compound; space group; system; lab value; functional; volume per atom [Å3/atom]
body-centered cubic V; -; NSP calculation; V (Im-3m): volume = 13.72 Å³/atom (diffraction); r2SCAN; 13.3
Cs3Sb2I9; No. 194; -; Cs3Sb2I9 (P-3m1): volume = 46.04 Å³/atom (diffraction); r2SCAN; 47.3
RbSc2F7; No. 65; -; -; r2SCAN; 14.3
AgCr3O8; No. 12; -; -; r²SCAN+U; 13.3
CaLa2CoO6; P21/c; -; -; r²SCAN+rVV10; 12.7
La3SnSi; No. 63; -; -; r²SCAN+rVV10; 29.3
AgCd2AlS4; No. 121; -; -; r²SCAN+rVV10; 22.9
Ti6Ga2C; No. 123; -; -; r2SCAN; 15.2